[DFT-HSE06] K2SnSeTe [No. 2], P replacing Se, substitution level 1/6: calculated width of the largest electronic gap close to E_F = 1.131 eV, calculated HOMO-LUMO gap = 0.000 eV
[DFT-PBEsol] (010)-oriented Ga5Ge surface [No. 65], d_slab = 6.0 Å (remark: doubtful): near-Fermi-level density of states (DOS, window half-width ≈ 0.2 eV) = 0.475 states/eV per atom
[DFT (LDA)] (100)-oriented BaSrZnP2 surface [No. 36], d_slab = 8.5 Å: EA = 2.2 eV
[AM05] zircon-type LuVO4, S replacing O, substitution level 1/24: calculated width of the largest electronic gap close to E_F = 2.240 eV, calculated HOMO-LUMO gap = 2.240 eV; vs experiment: undoped LuVO4 (I41/amd): band gap = 3.87 eV (luminescence excitation spectra)
[DFT-HSE06] NbPd2, (110)-oriented film, thickness ≈ 9 Å, Ti substituted for the outermost Nb: work function φ = 4.3 eV
[DFT-r2SCAN] Cd2ZnS2Te [Imm2]: electron band mass = 0.13 m_e
[r2SCAN+D4] CdZn2O3 [I-4m2]: volume per atom = 13 Å3/atom
[r2SCAN+rVV10+SOC] Pd3AuTe8 [No. 12]: near-Fermi-level density of states (DOS, window half-width ≈ 0.4 eV) = 0.499 states/eV per atom